DFT results

Calculations on Ge3Si in #115 (ε_[100] = -1.5%, uniaxial) with PET-OMat-S (machine-learned potential) (remark: without LO-TO splitting) yield a highest Γ-point phonon frequency of 387 cm⁻¹.
With GGA-PBE, we obtain for InGa2B3N6 in #156 (under 1.5 GPa pressure) an average electron effective mass of 0.47 m_0.
With HSE06@PBE, we obtain for Al3GaO6 in #8 a calculated Eg (direct) of 5.679 eV. Experimentally, Al3GaO6 (alloy, R-3c) has a band gap of 7.88 eV (film, XPS energy-loss onset).
With GGA-PBEsol, we obtain for PdCoSi in #6 an E_form of -0.56 eV atom⁻¹.
Calculations on HfCoGa5 in #123 (+0.5% isotropic strain within the (001) plane) with optB88-vdW yield a density of electronic states g(E) within roughly 0.2 eV on either side of the Fermi level of 0.391 states/eV per atom, a strain energy of 0.476 meV/atom and an average in-plane stress (tensile positive) of 0.917 GPa.
Calculations on Mo4S7Se in #156 with PBE+D3(BJ) yield a unit-cell edge length a of 3.163 Å, a lattice constant c of 24.29 Å, a ρ_calc of 5.421 g cm⁻³, a mean nearest-neighbor separation of 2.410 Å, a shortest Mo–neighbor distance in the first coordination shell of 2.394 Å and a first-shell Mo bond distance (max.) of 2.514 Å.
With BLYP, we obtain for PbMg3S4 in #160 (under 3 GPa pressure) (remark: doubtful) a direction-averaged hole mass mh (harmonic mean) of 2.105 m_0.
With MACE-MPA-0 (machine-learned potential), we obtain for BaCaMg2Zn2 in #38 (-1% isotropic strain within the (100) plane) a strain energy of 0.864 meV/atom and an average in-plane stress (tensile positive) of -0.532 GPa.
Calculations on MnTe in #194 (ε_[11-20] = +2%, uniaxial) with GGA-PBEsol (remark: not the ground state) yield an average band velocity magnitude at EF of 3.341 10⁵ m/s, a spin polarization P close to the Fermi level of -36.80 %, a largest on-site spin moment of 3.515 μ_B, a strain energy of 1.567 meV/atom and a uniaxial tensile stress (negative in compression) of 1.208 GPa. Experiment gives MnTe (P63/mmc) an ordered moment of 4.62 μB (for Mn, at 2 K, by neutron diffraction, on a single crystal).
With SevenNet-l3i5 (machine-learned potential), we obtain for Na2LiGa3S3Se3 in #159 an incompressibility of 49 GPa.
With r²SCAN, we obtain for zinc-blende HgSe in F-43m (+4.5% biaxial strain in the (001) plane) a lowest optical phonon frequency at Γ (imaginary shown as negative) of 99.14 cm⁻¹.
With MACE-MPA-0 (machine-learned potential), we obtain for Ni2GeSi in P21/m a polycrystalline shear modulus in the Voigt-Reuss-Hill approximation of 65.95 GPa, a VRH Young's modulus of 172.5 GPa, a polycrystalline Poisson's ratio ν (Hill average) of 0.308, a polycrystalline longitudinal sound velocity of 5.817 km s⁻¹, a transverse wave speed cT in a polycrystalline solid of 3.064 km s⁻¹ and an elastic Debye temperature θD of 435.0 K.
Calculations on Rb2Ni3S4 in #69 (ε_[010] = -2.25%, uniaxial) with GGA-PBEsol (remark: doubtful) yield an orientationally averaged electronic relative permittivity εr,∞ of 7.264 and a mean long-wavelength refractive index of 2.695.
Calculations on siderite (FeCO3) ((11-20) plane strained biaxially by +2%, remaining dimensions unchanged) with SevenNet-0 (machine-learned potential) yield a strain energy of 5.670 meV/atom and an average in-plane stress (tensile positive) of 4.225 GPa.
Calculations on CrN in P-6m2 with GGA-PBE yield a unit-cell edge length a of 2.681 Å, a lattice constant c of 2.596 Å, a ρ_calc of 6.784 g cm⁻³, a mean nearest-neighbor separation of 2.020 Å, a shortest Cr–neighbor distance in the first coordination shell of 2.020 Å and a first-shell Cr bond distance (max.) of 2.020 Å. In experiments on CrN (cubic, Fm-3m), the density is 6.14 g/cm³ (theoretical density).
Calculations on HfZrSn2Se8 in #5 (-2% isotropic strain within the (010) plane) with GGA-PBEsol yield a strain energy of 1.125 meV/atom and an average in-plane stress (tensile positive) of -0.254 GPa.
Calculations on MgZnO2 in #156 with GGA-PBE yield an atomic volume of 12.3 Å^3/atom.
Calculations on AuCu5Sn4Bi2 in #8 (-1.5% isotropic strain within the (001) plane) with GGA-PBEsol yield a calculated bandgap of 0.00 eV.
Calculations on Ca2TiNbSe6 in P-3m1 with GGA-PBEsol yield a calculated bandgap of 0.00 eV.
With r²SCAN, we obtain for TaNbN in #129 a density of electronic states g(E) within roughly 0.2 eV on either side of the Fermi level of 0.525 states/eV per atom.
Calculations on MgCd2SnO4 in #38 with HSE06@PBE yield a calculated Eg (direct) of 1.474 eV.
Calculations on Si2GeN4 in P21/m (+2.4% shear strain between [100] and [010]) with GFN1-xTB (tight binding) yield a direction-averaged hole mass mh (harmonic mean) of 2.077 m_0, a strain energy of 1.243 meV/atom and a shear component of the stress tensor of 1.401 GPa.
With r²SCAN, we obtain for a 2D form of TiSnS4 (with the lattice vectors of ZrSnS4) a CBM depth below vacuum of 6.43 eV.
With RPBE, we obtain for Sn2GeSi in #156 (remark: without LO-TO splitting) a highest Γ-point phonon frequency of 320 cm⁻¹.
Calculations on Cd3HgZnTe5 in #8 with MACE-MPA-0 (machine-learned potential) yield a lowest optical phonon frequency at Γ (imaginary shown as negative) of 24.92 cm⁻¹.
With GGA-PBE, we obtain for TaW2Mo3C6 in #156 a density of electronic states g(E) within roughly 0.4 eV on either side of the Fermi level of 0.290 states/eV per atom.
With PBE+D3(BJ), we obtain for PbSnP2 in R3m (+3% biaxial strain in the (0001) plane) a perpendicular strain ε⊥ along the (0001) normal of -1.298 %.
With GFN1-xTB (tight binding), we obtain for AlP in P-6m2 a polycrystalline shear modulus in the Voigt-Reuss-Hill approximation of 29.38 GPa, a VRH Young's modulus of 78.46 GPa, a relative energy vs. the sphalerite-type polymorph of 330.5 meV/atom and a polycrystalline Poisson's ratio ν (Hill average) of 0.335.
With r²SCAN, we obtain for CaPd2Ge2 in #139 (+1.5% isotropic strain within the (001) plane) an atomic volume of 19.0 Å^3/atom.
With PBE0@PBE, we obtain for InGaAlP3 in #8 ((100) plane strained biaxially by +1.6%, remaining dimensions unchanged) a calculated bandgap of 2.85 eV.
Calculations on HfSi7C4Ge4 in P3m1 with LDA yield a density of electronic states g(E) within roughly 0.4 eV on either side of the Fermi level of 0.296 states/eV per atom.
With PBE+U, we obtain for CrVO4-type InVO4 a largest on-site spin moment of 0.000 μ_B.